DFT results

NiCoFe (space group No. 44) | EAM (force field) | shear modulus (VRH average) 53.89 GPa | Young's modulus (Voigt–Reuss–Hill average) 144.9 GPa | Poisson's ratio (Hill) 0.344 | polycrystalline longitudinal sound velocity 5.146 km/s | polycrystalline shear wave velocity 2.507 km/s | Θ<sub>D</sub> (elastic) 374.8 K [expt.: NiCoFe (alloy, Fm-3m): shear modulus = 65 GPa (isotropic average from single-crystal sound velocities); NiCoFe (Fm-3m): Poisson's ratio = 0.35 (polycrystal); NiCoFe (fcc, Fm-3m): Young's modulus = 162.3 GPa (tensile test)]
Fe3Ni5 (space group Amm2) | EAM (force field) | shear modulus (VRH average) 53.52 GPa | Young's modulus (Voigt–Reuss–Hill average) 142.3 GPa | ω<sub>max</sub>(Γ) of the simulation cell 293.2 cm-1